When rutile HfO2 (+2% uniaxial strain along [110]) is calculated with PBEsol, the V/N is 13 Å³/atom. When unstrained HfO2 (P21/c) is measured, the volume is 11.53 Å³/atom (diffraction).